| compound | symmetry | system | theory | remark | result | experiment |
|---|---|---|---|---|---|---|
| chalcopyrite AgInTe2 | - | - | HSE06 | - | calculated width of the largest electronic gap close to EF 0.981 eV; calculated electronic gap between occupied and empty levels 0.981 eV | band gap = 0.96 eV |
| YPt2Ge2 | Cmme | Pb substituting for Ge (4-fold site), 1 in 12 | BEEF-vdW | - | DOS within ~0.4 eV of EF 0.505 states/eV per atom | - |
| HfSnGe2O8 | Imm2, no. 44 | (100) surface plane, 9.8 Å slab | r²SCAN+D3(BJ) | - | surface energy per unit area 1.31 J/m² | - |
| weberite-type Ag2Te2O7 | - | vanadium on the tellurium site (site 2 of 2), site fraction 1/8 | LDA | - | DOS within ~0.4 eV of EF 0.348 states/eV per atom | - |
| Cr3Ir | Pm-3n, No. 223 | Bi substituting for Ir, on 1 of 8 sublattice sites | r²SCAN | - | unit-cell parameter a 4.646 angstrom; average distance from the dopant site to its 12 nearest neighbors 2.709 angstrom; ΔV/V (per-atom volumes) 2.292 % | - |
| MnAg3Se4 | I-42m, no. 121 | (100) surface plane, 14.6 Å slab | PBEsol | - | calculated bandgap energy 0.00 eV | - |
| CsMnCl3 | Pm-3m, no. 221 | neutral point defect H_{i}, 30 atoms/cell | LDA | - | net spin magnetisation per cell 1 Bohr magnetons; largest atomic spin magnetic moment 4.672 Bohr magnetons | - |
| ordered Sc0.625In0.25Al0.125N | C222, no. 21 | neutral point defect Al_{In}, 48-atom supercell, elemental reference states | r²SCAN | - | defect formation energy -2.71 eV | - |
| CoCuAl2 | Fm-3m, no. 225 | (110) surface plane, 10.2 Å slab | r²SCAN | - | DOS within ~0.2 eV of EF 0.576 states/eV per atom | - |
| Au7AgGa2Sb2 | I4/mmm | - | r²SCAN+SOC | - | DOS within ~0.4 eV of EF 0.372 states/eV per atom | - |
| A15 Nb3Si | Pm-3n | - | mBEEF | - | DOS within ~0.4 eV of EF 1.033 states/eV per atom | - |
| K2V2H3FCl4 | Fmmm | - | PBEsol | - | average volume per atom 18.2 Å^3/atom | - |
| MgIn2SeSTe2 | P1, no. 1 | - | HSE06 | - | density 4.620 g/cm3; mean nearest-neighbor separation 2.587 angstrom; unit-cell parameter a 6.058 angstrom; length of lattice vector b 6.207 angstrom; c lattice constant 7.290 angstrom; Se–neighbour distance averaged over the 3 closest atoms 2.619 angstrom | - |
| CaGeSeO6 | P312 | (11-20) surface, 9.8 Å film | HISS+SOC | - | E_vac − E_CBM 4.00 eV | - |
| CaMgAu4In2 | R-3m, no. 166 | (11-20) surface plane, 4.8 Å slab | PBEsol | doubtful | DOS within ~0.2 eV of EF 0.313 states/eV per atom | - |
| Mo7Ag | C2/m, no. 12 | neutral point defect V_{Mo} (site 2 of 4), 32-site supercell, μ_Ag at the Ag-rich limit | r²SCAN+rVV10 | - | defect formation energy 2.60 eV | - |